DFT results

| Crystal | Space group | System | observed | Theory | Remark | Result |
|---|---|---|---|---|---|---|
| Ge₂S₂SeTe | #6 | - | - | DFT-LDA | doubtful: it includes the strain energy of another functional's geometry | ΔEf -0.2 eV atom⁻¹ |
| HfCu4Zn | F-43m | -1% uniaxial strain along [110] | - | r2SCAN meta-GGA | - | DOS within ~0.2 eV of EF 0.170 states/eV per atom; E_strain 0.874 meV/atom; uniaxial stress (tension positive) -2.018 GPa |
| PtCo₂FeN | #123 | - | - | DFT-LDA | - | net magnetization 1.1 μB/atom |
| C3Se8 | P-1 | - | - | rVV10 | - | softest optical mode frequency at q = 0 (negative if unstable) 24.38 1/cm |
| GaCuP₂Se₆ | #163 | - | - | PBEsol+D3 | doubtful: the gap is so narrow that the bands may be crossed or inverted | computed band-gap energy 0.1 eV |
| PdNiZrSi₂ | #119 | - | - | TM | - | mean atomic volume 15 A^3/atom |
| ordered In₀.₂₅Ga₀.₇₅P | #156 | - | - | r2SCAN meta-GGA | - | unit-cell parameter a 3.914 angstrom; unit-cell edge length c 12.96 angstrom; density ρ 4.324 g/cm3; mean nearest-neighbor separation 2.381 angstrom |
| Ni₅PdTe₆Se₂ | #160 | P = 1.5 GPa | - | PET-OMat-S (machine-learned potential) | - | mean atomic volume 21 A^3/atom |
| silver(I) oxide (Ag₂O) | #166 | +2.4% biaxial strain parallel to (0001) | unstrained Ag2O (Pn-3m): volume 17.50 Å³/atom (diffraction) | PET-MAD-S 1.6 (machine-learned potential) | - | mean atomic volume 14 A^3/atom |
| rhombohedral KNbO3 | R3m | +1.5% shear strain between [11-20] and [1-100] | - | HSE06 hybrid DFT | - | computed band-gap energy 3.8 eV |
| Sn₂Mg₂S₃Se | #166 | - | - | r2SCAN meta-GGA | - | unit-cell parameter a 3.910 angstrom; unit-cell edge length c 39.46 angstrom; density ρ 4.397 g/cm3; mean nearest-neighbor separation 2.759 angstrom |
| Cd₆STe₅ | #156 | - | - | r2SCAN meta-GGA | - | ΔEf -0.6 eV atom⁻¹ |